First-principles data

B3LYP predicts that hexagonal GePd2 [P-62m, #189] has a cell parameter a of 6.774 Å and a c of 3.586 Å. Experimentally, it has a = 6.673, c = 3.386 Å (Fe2P type).

optB88-vdW gives ThRh3 [Pm-3m] a cell parameter a of 4.135 Å. In experiments on it, a = 4.139 Å (diffraction).